r²SCAN run on AlB2-type YB₂ finished: lattice constant a = 3.300 Å, lattice constant c = 3.865 Å [experiment: a = 3.29, c = 3.835 Å (diffraction)]
r²SCAN run on Hg1 Mg1 Se2 (space group R3m, No. 160), Br substituting for Se (next to 1 Hg and 3 Mg), 1/14 substitution finished: lattice constant a = 4.333 Å, lattice constant c = 21.06 Å, mean distance from the doped site to its 4 nearest neighbours = 2.927 Å, change in volume per atom = 2.429 %
PBEsol run on cubic SrTiO₃, Hf substituting for Ti, 1/7 substitution finished: lattice constant a = 3.925 Å, mean distance from the doped site to its 6 nearest neighbours = 2.032 Å, change in volume per atom = 2.279 %
PBEsol run on rock-salt ZrC (space group Fm-3m, No. 225) finished: lattice constant a = 4.672 Å [experiment: a = 4.693 Å]